DFT results

When intermetallic TaNb3Sn2 (space group No. 38) is calculated with optB88-vdW, the D(E) averaged from about 0.2 eV below to about 0.2 eV above EF is 0.471 states/eV per atom.

When intermetallic Mg3Sc4Al (space group No. 123) is calculated with DFT-HSE06, the D(E) averaged from about 0.2 eV below to about 0.2 eV above EF is 0.585 states/eV per atom.

When intermetallic HfCuSn (space group No. 129) is calculated with DFT-HSE06, the D(E) averaged from about 0.2 eV below to about 0.2 eV above EF is 0.292 states/eV per atom, the Hill-averaged shear modulus GH is 51.27 GPa, the polycrystalline Young's modulus (Hill) is 134.5 GPa, the C11 is 172.5 GPa, the C12 is 95.87 GPa and the C13 is 94.58 GPa.

When HfMn3CuZn (space group R3m) is calculated with WC, the D(E) averaged from about 0.2 eV below to about 0.2 eV above EF is 0.935 states/eV per atom.

When intermetallic CoRh4Al5 (space group No. 83) is calculated with LAK, the D(E) averaged from about 0.2 eV below to about 0.2 eV above EF is 0.267 states/eV per atom.

When CoAuBi3 (space group P21/m) (+1% biaxial strain in the (001) plane) is calculated with HISS+SOC, the D(E) averaged from about 0.2 eV below to about 0.2 eV above EF is 0.304 states/eV per atom.

When NiAs-type SnCu (space group P63/mmc) (-1.2% biaxial strain in the (10-10) plane) is calculated with DFT (LDA), the D(E) averaged from about 0.2 eV below to about 0.2 eV above EF is 0.327 states/eV per atom and the average electron speed at the Fermi level is 11.67 10⁵ m/s.

We ran r²SCAN+rVV10 on the scandium aluminum silicide ScAlSi (space group No. 139) and found that its D(E) averaged from about 0.2 eV below to about 0.2 eV above EF is 0.395 states/eV per atom.

When intermetallic PtPdZn (space group No. 107) is calculated with r²SCAN-L, the D(E) averaged from about 0.2 eV below to about 0.2 eV above EF is 0.371 states/eV per atom and the average electron speed at the Fermi level is 8.111 10⁵ m/s.

We ran LAK on intermetallic AgLaCuGa2 (space group No. 119) and found that its D(E) averaged from about 0.2 eV below to about 0.2 eV above EF is 0.484 states/eV per atom.

We ran r²SCAN+rVV10 on the strontium palladium ruthenium germanide SrPdRuGe2 (space group No. 119) (on the lattice of SrNiRuGe2) and found that its D(E) averaged from about 0.2 eV below to about 0.2 eV above EF is 0.291 states/eV per atom.

When intermetallic Sc3RuAg2 (space group No. 123) (+2% uniaxial strain along [001], other dimensions held) is calculated with DFT-HSE06, the D(E) averaged from about 0.2 eV below to about 0.2 eV above EF is 0.523 states/eV per atom, the energy difference ΔE with respect to the unstrained lattice is 2.972 meV atom⁻¹ and the uniaxial stress σ (positive in tension) is 2.570 GPa.

We ran DFT (LDA) on intermetallic Ti2Nb2Ru (space group No. 166) and found that its D(E) averaged from about 0.2 eV below to about 0.2 eV above EF is 1.198 states/eV per atom.

We ran DFT-PBEsol on Cd3GeN (space group Pm-3m) (on the lattice of Mg3GeN) and found that its D(E) averaged from about 0.2 eV below to about 0.2 eV above EF is 0.394 states/eV per atom.

We ran HISS on intermetallic Hf2Nb2Ga (space group No. 139) and found that its D(E) averaged from about 0.2 eV below to about 0.2 eV above EF is 0.706 states/eV per atom.

We ran DFT-r2SCAN on the palladium platinum germanide PdPtGe (space group No. 129) and found that its D(E) averaged from about 0.2 eV below to about 0.2 eV above EF is 0.154 states/eV per atom, its intraband plasma frequency ωp (isotropic average) is 3.067 eV, its ωp (basal plane) is 3.264 eV, its Drude ħω_p (c-axis component) is 2.628 eV, its (ρλ)_avg over directions is 33.36 10⁻¹⁶ Ω m² and its in-plane ρλ product is 27.57 10⁻¹⁶ Ω m².

When PtAg3 (space group P4/mmm) is calculated with TPSS, the D(E) averaged from about 0.2 eV below to about 0.2 eV above EF is 0.373 states/eV per atom and the average electron speed at the Fermi level is 8.509 10⁵ m/s.

We ran DFT-r2SCAN on intermetallic Mn2W (space group No. 12) (remark: doubtful) and found that its D(E) averaged from about 0.2 eV below to about 0.2 eV above EF is 0.703 states/eV per atom, its spin polarisation near the Fermi level is 52.63 % and its largest single-site spin moment (m_max) is 3.375 μ_B.

When Ti6IrPd (space group I4/mmm) is calculated with WC, the D(E) averaged from about 0.2 eV below to about 0.2 eV above EF is 1.177 states/eV per atom.

We ran HSEsol on YTa2Rh3 (space group P4/mmm) and found that its D(E) averaged from about 0.2 eV below to about 0.2 eV above EF is 0.633 states/eV per atom.

When Sn5Ge2Si3 (space group R3m) (at 3 GPa) is calculated with DFT-r2SCAN, the D(E) averaged from about 0.2 eV below to about 0.2 eV above EF is 0.129 states/eV per atom.

We ran DFT-r2SCAN on In3PTe2 (space group No. 139) (remark: doubtful: it relaxed to a cell whose proportions differ from the given one's by over 8%) and found that its D(E) averaged from about 0.2 eV below to about 0.2 eV above EF is 0.249 states/eV per atom.

We ran DFT-PBEsol on intermetallic MnZnGa (space group No. 129) and found that its D(E) averaged from about 0.2 eV below to about 0.2 eV above EF is 0.599 states/eV per atom, its spin polarisation near the Fermi level is -30.88 % and its largest single-site spin moment (m_max) is 2.412 μ_B.

When Ti3S2Te4 (space group No. 156) (at 6 GPa) is calculated with DFT (LDA), the D(E) averaged from about 0.2 eV below to about 0.2 eV above EF is 0.485 states/eV per atom.

We ran SCAN+rVV10 on the lanthanum nickel germanide LaNiGe (space group No. 109) and found that its D(E) averaged from about 0.2 eV below to about 0.2 eV above EF is 0.712 states/eV per atom.

We ran DFT-PBEsol on Ti4C2SbAs (space group P-6m2) (on the lattice of Sc4C2SbAs) and found that its D(E) averaged from about 0.2 eV below to about 0.2 eV above EF is 0.608 states/eV per atom.

When Sc4AsSb2Bi (space group No. 10) (-3.6% biaxial strain in the (001) plane) is calculated with r²SCAN+rVV10+SOC, the D(E) averaged from about 0.2 eV below to about 0.2 eV above EF is 0.176 states/eV per atom.

We ran TM on TiNiAl2 (space group P4/mmm) and found that its D(E) averaged from about 0.2 eV below to about 0.2 eV above EF is 0.488 states/eV per atom and its average electron speed at the Fermi level is 3.861 10⁵ m/s.

When intermetallic Mn3Pt (space group No. 221) (+3% biaxial strain in the (110) plane) is calculated with AM05, the D(E) averaged from about 0.2 eV below to about 0.2 eV above EF is 1.339 states/eV per atom, the average electron speed at the Fermi level is 3.226 10⁵ m/s, the spin polarisation near the Fermi level is 15.54 %, the largest single-site spin moment (m_max) is 0.651 μ_B, the energy difference ΔE with respect to the unstrained lattice is 40.33 meV atom⁻¹ and the average of the two in-plane principal stresses (tension taken as positive) is 17.58 GPa. Measurements on Mn3Pt (Pm-3m) find an ordered moment of 3 μB (for Mn, give or take 0.3, at 77 K, by neutron diffraction, on a powder).

When Co2RuFeZr2Sc2 (space group No. 107) is calculated with r²SCAN-L, the D(E) averaged from about 0.2 eV below to about 0.2 eV above EF is 0.406 states/eV per atom.

We ran AM05 on the scandium titanium nitride Sc2TiN (space group No. 71) and found that its D(E) averaged from about 0.2 eV below to about 0.2 eV above EF is 0.835 states/eV per atom and its average electron speed at the Fermi level is 2.281 10⁵ m/s.

We ran DFT-HSE06 on intermetallic Ti3IrPdIn3 (space group No. 174) and found that its D(E) averaged from about 0.2 eV below to about 0.2 eV above EF is 0.438 states/eV per atom.